Computed values

Compound & Space group & Case & Functional & Remark & Result & measured \\
\hline
Ge & R$\bar{3}$m, No. 166 & - & r²SCAN & - & incompressibility 77 GPa & Ge (Fd-3m): bulk modulus = 74 GPa (ultrasonic transit times to 6 GPa) \\
chromium nitride (Cr$_{3}$N) & P6$_{3}$22, No. 182 & - & r²SCAN & - & average volume per atom 10.0 Å^3/atom & - \\
Sc-Ag-Zn-Ga compound Sc$_{4}$AgZnGa$_{2}$ & R$\bar{3}$m, No. 166 & Ta replacing Sc (8-fold site), 1 in every 16 substituted & r2SCAN+D3(BJ) & - & electronic density of states near the Fermi level (within about 0.4 eV) 0.634 states/eV per atom & - \\
YNi4GaAl2 & R-3m & (11-20) surface, 4.0 Å film & DFT-LDA & doubtful: it includes the strain energy of another functional's geometry & E$_{surf}$ 1.92 J/m² & - \\
Chevrel-phase Mo$_{3}$Te$_{4}$ & - & I replacing Te (3-fold site), 1 in every 16 substituted & r²SCAN & - & substitution energy E$_{sub}$ -0.38 eV & - \\
Al$_{3}$BN$_{2}$P$_{2}$(11$\bar{2}$0) surface & P3m1, No. 156 & 8.2 Å thick & vdW-DF-cx & - & ionization potential (IP) 4.81 eV & - \\
MnGa & R-3m & Hg substituting for Ga (site 2 of 3), 1 in 13 & HSE & - & electronic density of states near the Fermi level (within about 0.4 eV) 0.390 states/eV per atom; spin polarization near E$_{F}$ -47.59 %; total spin magnetic moment of the cell 46.32 μ_B; maximum spin magnetic moment on a single atom 3.850 μ_B & - \\
Sr3Pd4Sb4 & Immm & neutral Sr vacancy (12-fold site), 33-atom cell & r2SCAN+SOC & - & electronic density of states near the Fermi level (within about 0.4 eV) 0.485 states/eV per atom & - \\
strontium scandium oxide (Sr$_{2}$Sc$_{2}$O$_{5}$) & C2/m, No. 12 & (010) facet, 8.2 Å thick & GGA-PBEsol & - & ionization potential (IP) 4.28 eV & - \\
tantalum vanadium silicide (TaVSi) & Pnma, No. 62 & (001) facet, 15.7 Å thick & SCAN+rVV10 & - & electronic density of states near the Fermi level (within about 0.2 eV) 0.552 states/eV per atom & - \\
W-Pt compound WPt$_{8}$ & I4/mmm, No. 139 & - & r²SCAN & - & lattice parameter a 8.383 Å; lattice constant c 3.913 Å; crystal density 21.07 g cm⁻³; average nearest-neighbor distance ⟨d$_{NN}$⟩ 2.725 Å; shortest nearest-neighbor distance 2.696 Å & - \\
manganese boride (MnB$_{2}$) & P6/mmm, No. 191 & W replacing Mn, 1 in every 8 substituted & PBEsol+DMFT & not the ground state & largest long-lived d-shell local moment in the paramagnetic state 1.606 μ_B; maximum equal-time d-shell moment 2.387 μ_B & - \\
cobalt chromium telluride (CoCr$_{2}$Te$_{4}$) & C2/m, No. 12 & (110) facet, 11.2 Å thick & HSE12 & - & vacuum work function 5.30 eV & - \\
HfZrNb2N4 & P-6m2 & - & r²SCAN & - & lattice parameter a 3.050 Å; lattice constant c 11.12 Å & - \\
Rb2LiAlH6 & Fm-3m & (110) surface, 5.6 Å film & TM & - & theoretical E$_{g}$ 2.35 eV & - \\
epsilon-Ag2V4O11 & C2/m & - & HSE & - & theoretical largest gap near E$_{F}$ 2.194 eV; theoretical ε(lowest unoccupied) − ε(highest occupied) 2.194 eV & Ag2V4O11 (C2/m): band gap = 2.1 eV (nanostructure, UV-vis absorption) \\
ordered Zr$_{0.25}$Ti$_{0.75}$N & Pmmm, No. 47 & Bi replacing Ti (site 1 of 2), 1 in every 12 substituted & r²SCAN & - & lattice parameter a 3.110 Å; lattice constant b 4.418 Å; lattice constant c 6.225 Å; average of the 6 shortest interatomic distances from the doping site 2.348 Å; relative change in volume per atom 4.394 % & - \\
ordered Hf$_{0.25}$Zr$_{0.5}$Ti$_{0.25}$SiO$_{4}$ & P$\bar{4}$m2, No. 115 & - & r²SCAN & - & average volume per atom 10.6 Å^3/atom & - \\
Zr5Pb3As & P63/mcm & - & AM05 & - & electronic density of states near the Fermi level (within about 0.4 eV) 0.527 states/eV per atom & - \\
double perovskite WCoCa$_{2}$O$_{6}$ & - & neutral Co monovacancy, 40-atom supercell, elemental reference states & GGA-PBEsol & doubtful & E$_{f}$ 1.07 eV & - \\
YHSe$_{2}$ & - & neutral Y monovacancy in a sheet, 32 atoms per supercell & r²SCAN & - & total spin magnetic moment of the cell 1 μ_B; maximum spin magnetic moment on a single atom 0.153 μ_B & - \\
β-SeO$_{2}$ & - & Cu replacing Se (site 1 of 2), 1 in every 16 substituted & PET-OMat-S+D3(BJ) (machine-learned potential) & doubtful: the cell's symmetry or starting geometry may have kept it from a lower structure & substitution energy E$_{sub}$ 3.33 eV & - \\
LaMgNO & Pca2$_{1}$, No. 29 & Bi replacing Mg, 1 in every 8 substituted & r²SCAN & - & substitution energy E$_{sub}$ 5.57 eV & - \\
cesium indium bromide (CsInBr$_{3}$) & Fm$\bar{3}$m, No. 225 & - & HISS & - & theoretical E$_{g}$ 1.85 eV & - \\